Q: What does DFT (r2SCAN) give for cubic Laves phase ScCo2?
A: The V/N is 13.7 Å^3/atom.
In experiments on ScCo2 (Fd-3m), the volume is 13.63 Å³/atom (diffraction).

Task: estimate the DFT (r2SCAN) result for Ho2Te3 (No. 70).
Answer: shear modulus G 23 GPa and E-modulus 58 GPa

Task: estimate the DFT (r2SCAN) result for Sc5N4 (No. 12) (spin-orbit: if heavy).
Answer: r2SCAN resistivity of a square wire of width 8 nm at room temperature, including any spin-orbit correction 30.8 μΩ·cm

Q: What does hybrid DFT (HSE06) give for DyAsO4 (No. 141) (remark: 4f levels left out)?
A: The calculated direct gap Eg^dir is 6.14 eV and the calculated E_gap with SO coupling is 6.14 eV.

Task: estimate the DFT (r2SCAN) result for rhombohedral LaAlO3(10-14) (No. 167).
Answer: valence band maximum below the vacuum level 6.43 eV

Q: What does DFT (r2SCAN) give for SrLa4Ni6In11 (Cmmm)?
A: The magnetization M is 0.00 μ_B/atom.

Task: estimate the hybrid DFT (HSE06) result for Sr4(CN2)N2 (Pnma) (temperature: 300).
Answer: lattice thermal conductivity along the most conductive direction at room temperature from the Boltzmann transport equation with HSE06 1.97 W m-1 K-1, mean phonon thermal conductivity κph at room temperature for isotopically pure material (Boltzmann transport, HSE06) 1.20 W m-1 K-1, relative weight of the four-phonon channel in the scattering of phonons that carry heat, from HSE06-based Boltzmann transport at room temperature 38.4 %, HSE06 BTE mean free path Λ50 at 50% thermal conductivity accumulation at room temperature 3.4 nm, κ_lat (a axis, 300 K, HSE06 BTE) 0.92 W m-1 K-1 and phononic thermal conductivity κph parallel to the crystallographic b axis at room temperature from the BTE at the HSE06 level 1.97 W m-1 K-1

Task: estimate the DFT (r2SCAN) result for AcIr3Zn2(11-21) (No. 191).
Answer: work function φ 4.07 eV

Q: What does r2SCAN with the coupling to phonons give for Sc3Cu4Ge4 (No. 71)?
A: The r2SCAN Sommerfeld coefficient is 5.87 mJ/(mol K²).

Task: estimate the r2SCAN0 result for Sr4CaO5 (No. 12).
Answer: E_form -2.99 eV atom⁻¹

Task: estimate the hybrid DFT (HSE06) result for Sr4ZrN4 (No. 2).
Answer: calculated band gap Eg 1.76 eV

Task: estimate the hybrid DFT (HSE06) result for ScAsO3 (R3m).
Answer: calculated direct gap Eg^dir 5.83 eV, calculated density 3.83 g/cc and decomposition energy (negative if stable) 28 meV/atom

Task: estimate the r2SCAN, of the electrons alone, at long wavelengths result for Sc3Al5O12 (No. 230).
Answer: linear birefringence 0.000 and refractive index 1.924

Q: What does DFT (r2SCAN) give for ZnGeAsP (I212121)?
A: The κL along a at room temperature (BTE, r2SCAN) is 22.22 W m-1 K-1, the lattice thermal conductivity along the b axis at room temperature (BTE, r2SCAN) is 23.24 W m-1 K-1, the r2SCAN BTE lattice thermal conductivity along c at room temperature is 22.04 W m-1 K-1, the mean free path above which phonons carry half of the heat at room temperature (Boltzmann transport, r²SCAN) is 288.7 nm, the isotropic average of the lattice thermal conductivity tensor at room temperature without isotopic disorder (phonon Boltzmann equation, r2SCAN meta-GGA) is 23.43 W m-1 K-1 and the Γ_4ph/Γ_total of heat-carrying phonons at room temperature (r2SCAN, BTE) is 7.7 %.

Q: What does DFT (r2SCAN) give for ZrTaC2 (No. 166)?
A: The root mean square Fermi velocity is 8.10 10⁵ m/s, the plasma frequency along the a axis is 6.06 eV, the ħω_p,b is 6.06 eV and the Drude plasma frequency for E ∥ c is 6.60 eV.

Q: What does DFT (r2SCAN) give for LN-type ZnTiO3?
A: The calculated density is 5.22 g/cc, the decomposition energy (negative if stable) is 35 meV/atom and the energy of cohesion is 5.55 eV atom⁻¹.
Experiment gives ZnTiO3 (R-3) a density of 5.12 g/cm³ (298 K).